{"compound": "ZrIr2Zn", "space_group": "No. 123", "system": "+0.75% (110) biaxial strain", "method": "vdW-DF3-opt1", "theoretical band gap [eV]": 0.00}
{"compound": "MgSnN2", "space_group": "R3m", "method": "hybrid DFT (HSE06)", "theoretical band gap [eV]": 0.72, "measured": "MgSnN2 (alloy, Fm-3m): band gap 2.3 eV"}
{"compound": "marcasite-type FeSe2", "system": "at 8 gigapascals", "method": "GLLB-SC", "theoretical band gap [eV]": 0.86, "measured": "FeSe2 (Pnnm) at ambient pressure: band gap 0.9 eV"}
{"compound": "Ga3B4P7", "space_group": "No. 119", "system": "-2% (100) biaxial strain", "method": "hybrid DFT (HSE06)", "theoretical band gap [eV]": 0.69}
{"compound": "WMo2Se2Te4", "space_group": "No. 187", "method": "hybrid DFT (HSE06)", "theoretical band gap [eV]": 0.95}
{"compound": "Cs5F4Cl", "space_group": "C2/m", "method": "hybrid DFT (HSE06)", "theoretical band gap [eV]": 6.46}
{"compound": "In5PAs3Sb", "space_group": "No. 44", "method": "r2SCAN0", "theoretical band gap [eV]": 1.02}
{"compound": "NaGaH4", "space_group": "No. 216", "method": "hybrid DFT (HSE06)", "theoretical band gap [eV]": 5.55}
{"compound": "In3AlP2As2", "space_group": "Amm2", "method": "DFT (r2SCAN)", "theoretical band gap [eV]": 1.00}
{"compound": "NaAsS2", "space_group": "R-3m", "system": "on the lattice of NaAsSe2", "method": "optB88-vdW", "theoretical band gap [eV]": 0.89, "measured": "unstrained NaAsS2 (P21/c): band gap 2.23 eV"}
{"compound": "Y2Sc2AlN5", "space_group": "No. 160", "system": "uniaxially strained by +2% along [1-100]", "method": "DFT (LDA)", "remark": "doubtful: the gap is so narrow that the bands may be crossed or inverted", "theoretical band gap [eV]": 0.07}
{"compound": "AlSbO3", "space_group": "No. 160", "method": "DFT (LDA)", "theoretical band gap [eV]": 3.07}
{"compound": "SrCaI4", "space_group": "P2/m", "method": "M05", "theoretical band gap [eV]": 5.62}
{"compound": "RbAlS2", "space_group": "C2/c", "method": "PBE0", "theoretical band gap [eV]": 5.08}
{"compound": "TiRh", "space_group": "No. 65", "method": "hybrid DFT (HSE06)", "theoretical band gap [eV]": 0.00, "measured": "TiRh (phase not stated): band gap 0 eV (a metal, no gap)"}
{"compound": "3R-NbS2", "space_group": "R3m", "method": "optB86b-vdW", "theoretical band gap [eV]": 0.00, "measured": "NbS2 (P63/mmc): band gap 0 eV (a metal, no gap)"}
{"compound": "Mg3WN3", "space_group": "No. 63", "method": "hybrid DFT (HSE06)", "theoretical band gap [eV]": 0.00}
{"compound": "TeO3", "space_group": "No. 52", "method": "AK13", "theoretical band gap [eV]": 2.40, "measured": "TeO3 (R-3c): band gap 3.1 eV (reanalysis of a published diffuse reflectance spectrum)"}
{"compound": "Al5As4Sb", "space_group": "No. 119", "method": "rSCAN", "theoretical band gap [eV]": 1.43}
{"compound": "orthorhombic CrB", "system": "+2.4% shear, axes [100] and [010]", "method": "WC", "theoretical band gap [eV]": 0.00, "measured": "unstrained CrB (orthorhombic, Bf type, Cmcm): band gap 0 eV (metallic, no gap)"}
{"compound": "CuHg2AlTeS3", "space_group": "No. 1", "method": "HISS+SOC", "theoretical band gap [eV]": 1.65}
{"compound": "Ca2Sn2AsP", "space_group": "No. 99", "method": "hybrid DFT (HSE06)", "theoretical band gap [eV]": 0.00}
{"compound": "RbKCu2Se2", "space_group": "No. 164", "method": "WC", "remark": "doubtful: the gap is so narrow that the bands may be crossed or inverted", "theoretical band gap [eV]": 0.11}
{"compound": "NiCuAl", "space_group": "No. 44", "method": "hybrid DFT (HSE06)", "theoretical band gap [eV]": 0.00}